Computed values

Ga<sub>2</sub>Te<sub>2</sub>ClBr in P-1, P-1 ordering, 50% unlike pairs; r²SCAN+D3(BJ); electron band mass: 0.34 m₀
ReNa<sub>3</sub>H<sub>6</sub> in Fm-3m; SCAN+rVV10; heat of formation: -0.1 eV atom⁻¹
WCu5 in Amm2, -3% biaxial strain in the (100) plane; r²SCAN; lattice parameter a: 4.358 angstrom; cell length b: 2.444 angstrom; c-axis length: 13.46 angstrom; density: 11.62 g/cm³; ⟨d<sub>NN</sub>⟩: 2.444 angstrom; d<sub>min</sub>(W–first shell): 2.444 angstrom
Mn3Ni5 in Cmmm; PET-OMat-S (machine-learned potential) (remark: without LO-TO splitting); highest phonon wavenumber at q = 0 (without LO–TO splitting): 288 1/cm
PbNiLuLi in F-43m, +1.5% biaxial strain in (001), no Poisson relaxation; MS-B86bl (remark: doubtful: the gap is so narrow that the bands may be inverted); electron band mass: 0.61 m₀
ZrMn6GaPb5 in P-6m2; PBEsol+SOC (remark: not the ground state); net magnetic moment μ: 1.5 Bohr magnetons per atom
Cd5Se4Te in I4/mmm; GGA-PBEsol; lowest optical phonon frequency at Γ (imaginary shown as negative): 28.73 1/cm; reflectivity R(λ = 589 nm): 36.47 %; n(589 nm): 3.942; optical constant k at λ = 589 nm: 0.631; optical constant k at λ = 193 nm: 1.764
AlGaIn4N6 in #143; LAK; volume per atom: 14 A^3/atom
ordered Ga<sub>0.2</sub>Al<sub>0.8</sub>N in I-4; r²SCAN+D4; theoretical smallest direct gap: 4.232 eV
Cs4Mg2Cd2Sb3P in Fmm2, at 1.5 GPa; r²SCAN; volume per atom: 33 A^3/atom
Al<sub>2</sub>AgBa in R-3m, same cell size and shape as BaAgZn<sub>2</sub>; HSE; theoretical VBM–CBM gap: 0.0 eV
FeW<sub>2</sub>B<sub>2</sub> in P4/mbm, +1.5% axial strain in the [001] direction; TPSS; density of states within about 0.2 eV of the Fermi energy: 0.456 states/eV per atom; electron spin polarization in an energy window around E<sub>F</sub>: -35.76 %; largest on-site spin moment: 1.606 Bohr magnetons; strain energy E<sub>s</sub>: 2.557 meV/atom; uniaxial normal stress (compression negative): 5.120 GPa
W2Mo2CrN5 in P3m1, -1.5% uniaxial strain along [0001]; PET-OMat-S (machine-learned potential); volume per atom: 10 A^3/atom
Sn<sub>2</sub>CaTe<sub>3</sub> in P-3m1, biaxial ε<sub>∥</sub> = -2%, (0001) plane; r²SCAN (remark: doubtful); electron band mass: 0.19 m₀
ZnCu<sub>2</sub>SiTe<sub>4</sub> in Aem2; GGA-PBEsol; density of states within about 0.4 eV of the Fermi energy: 0.198 states/eV per atom
C<sub>4</sub>H<sub>6</sub>I<sub>2</sub>N<sub>2</sub>Zn in Cmcm; HSE06+D3(BJ); lowest optical phonon frequency at Γ (imaginary shown as negative): -166.4 1/cm
CrMn<sub>2</sub>Si in I4/mmm; GGA-PBEsol (remark: doubtful); density of states within about 0.2 eV of the Fermi energy: 1.094 states/eV per atom; electron spin polarization in an energy window around E<sub>F</sub>: 24.25 %; largest on-site spin moment: 1.695 Bohr magnetons; MAE per atom (> 0 for easy axis): -0.004 meV/atom; magnetocrystalline anisotropy constant K (K > 0 for an easy axis): -0.057 MJ/m³; orbital magnetic moment of the most magnetic element: 0.002 Bohr magnetons
Re<sub>3</sub>W<sub>2</sub>S<sub>6</sub>Se<sub>4</sub> in Cm, under 8 GPa pressure; rev-vdW-DF2; density of states within about 0.4 eV of the Fermi energy: 0.303 states/eV per atom
IrAsTe in Pmn2<sub>1</sub>; r²SCAN; volume per atom: 21 A^3/atom
SnBi2HfO6 in R3; GGA-PBEsol; lowest optical phonon frequency at Γ (imaginary shown as negative): 71.57 1/cm; one-third of the trace of the high-frequency dielectric tensor: 7.299; directionally averaged long-wavelength refractive index: 2.702
PtPd<sub>2</sub>La<sub>3</sub>Li<sub>3</sub>Si<sub>3</sub> in Imm2; r²SCAN; density: 6.735 g/cm³; ⟨d<sub>NN</sub>⟩: 2.730 angstrom; lattice parameter a: 4.550 angstrom; cell length b: 14.96 angstrom; c-axis length: 6.735 angstrom; mean distance d<sub>avg</sub> of the 8 nearest atoms from the La site: 2.930 angstrom
BaAs in P-6m2; GGA-PBEsol; Voigt–Reuss–Hill shear modulus: 16.53 GPa; E<sub>Hill</sub>: 42.93 GPa; single-crystal elastic constant C11: 67.33 GPa; single-crystal elastic constant C12: 41.20 GPa; single-crystal elastic constant C13: 15.19 GPa
pentaniobium trisilicide (Nb<sub>5</sub>Si<sub>3</sub>) in I4/mcm, under 12 GPa pressure; MACE-MPA-0 (machine-learned potential); volume per atom: 15 A^3/atom; vs experimental value: Nb5Si3 (I4/mcm) at ambient pressure: volume = 15.91 Å³/atom (diffraction)
CuAg<sub>2</sub>Co in P4/mmm; LDA; volume per atom: 13 A^3/atom
MoSeTe in C2/m; HSE; density of states within about 0.2 eV of the Fermi energy: 0.341 states/eV per atom
Nb4B2SnSe in P-6m2; optB88-vdW; density of states within about 0.2 eV of the Fermi energy: 0.390 states/eV per atom
Ta2OsIr2NiZn2 in C222; MACE-MPA-0 (machine-learned potential); volume per atom: 15 A^3/atom
HfAc<sub>2</sub>N<sub>2</sub>Se<sub>2</sub> in I4/mmm; GGA-PBEsol (remark: doubtful); one-third of the trace of the high-frequency dielectric tensor: 9.407; directionally averaged long-wavelength refractive index: 3.067
Ga<sub>5</sub>InHg<sub>2</sub>Sr<sub>2</sub> in C2; GAM; heat of formation: -0.1 eV atom⁻¹
GaPdRhNi in F-43m, biaxial ε<sub>∥</sub> = +1%, (001) plane; LDA; volume per atom: 13 A^3/atom
Ga4P2AsSb in P3m1; GGA-PBEsol; volume per atom: 23 A^3/atom
IrLaSbO<sub>6</sub> in P312, biaxial ε<sub>∥</sub> = -3%, (0001) plane; LDA; density of states within about 0.2 eV of the Fermi energy: 0.699 states/eV per atom; electron spin polarization in an energy window around E<sub>F</sub>: -51.63 %; largest on-site spin moment: 0.497 Bohr magnetons